Al4PBi2Sb (Pmm2) was studied in GW (G0W0@PBE), where its calculated band gap E<sub>g</sub> equals 0.8 eV.

Within HSE06@PBE, Ga<sub>2</sub>PAs (Pmc2<sub>1</sub>, orthorhombic) (+1.2% uniaxial strain along [010]) is found to have a calculated band gap E<sub>g</sub> of 1.5 eV. In experiments on unstrained Ga2PAs (alloy, F-43m), the band gap is 2.0 eV (300 K).

Within PBE, Li<sub>3</sub>Zn (Fm-3m, cubic) (remark: without LO-TO splitting) is found to have an ω<sub>max</sub>(Γ) of 366 1/cm.

Within MACE-MPA-0 (machine-learned potential), MnPdPtNi<sub>9</sub> (P4mm, tetragonal) is found to have a Hill-averaged shear modulus G<sub>H</sub> of 90.83 GPa, a Young's modulus E in the Hill approximation of 235.8 GPa, an elastic stiffness constant C<sub>11</sub> of 274.6 GPa, an elastic stiffness constant C<sub>12</sub> of 157.2 GPa, an elastic stiffness constant C<sub>13</sub> of 155.6 GPa and an elastic stiffness constant C<sub>33</sub> of 264.9 GPa.

Within PBE+D3(BJ), LiCaMg2 (P4/mmm) is found to have a volume per atom of 24 Å³ per atom.

W<sub>3</sub>TiSe<sub>4</sub>Te<sub>4</sub> (Pmm2, orthorhombic) was studied in optB88-vdW (remark: doubtful: it includes the strain energy of another functional's geometry), where its formation energy per atom equals -0.3 eV per atom.

Within GFN1-xTB (tight binding), Ge<sub>3</sub>Si<sub>13</sub> (Cm, monoclinic) (+1% uniaxial strain along [100]) is found to have a hole eff. mass (directional harmonic avg.) of 0.257 mₑ, an energy relative to the unstrained structure of 0.918 meV per atom and a uniaxial stress (tension positive) of 1.316 GPa.

Within r2SCAN, HgCl (I4<sub>1</sub>/amd, tetragonal) is found to have a calculated band gap E<sub>g</sub> of 0.0 eV. In the lab, HgCl (I4/mmm) shows a band gap of 3.5 eV.

Li<sub>2</sub>CdSiO<sub>4</sub> (C222<sub>1</sub>, orthorhombic) (+1.5% uniaxial strain along [001]) was studied in PBE, where its energy relative to the unstrained structure equals 0.618 meV per atom and its uniaxial stress (tension positive) equals 1.210 GPa.

InGaPAs (P3m1) (+0.75% uniaxial strain along [0001]) was studied in PET-OMAD-S (machine-learned potential), where its lowest ω<sub>opt</sub>(Γ) (< 0 if imaginary) equals 49.70 1/cm.

Within r2SCAN+rVV10, MoReS4 (P-6m2) (at 0.5 GPa) is found to have a calculated band gap E<sub>g</sub> of 0.0 eV.

Within SCAN, BiTaN<sub>2</sub>Cl<sub>2</sub> (Cmmm, orthorhombic) (remark: doubtful: the k-mesh, or the interpolation on it, may be too coarse) is found to have a DOS near E<sub>F</sub> (about ±0.2 eV) of 0.176 states/eV per atom.

W<sub>6</sub>Mo (Fmmm, orthorhombic) was studied in PBEsol, where its cell parameter a equals 3.150 Å, its cell parameter along the b axis equals 4.460 Å, its unit-cell parameter c equals 31.23 Å, its D<sub>calc</sub> equals 18.15 g/cm^3, its mean NN distance equals 2.727 Å and its shortest W–neighbor distance in the first coordination shell equals 2.723 Å.

CdSb (P4/mmm, tetragonal) was studied in optB88-vdW (remark: doubtful), where its Fermi-surface average of v<sub>F</sub> equals 10.07 10⁵ m/s.

Within PET-OMat-S (machine-learned potential), InGaPSb (R3m, rhombohedral) is found to have a volume per atom of 28 Å³ per atom.

LiBiO3 (R-3) was studied in PBE, where its formation energy per atom equals -1.2 eV per atom.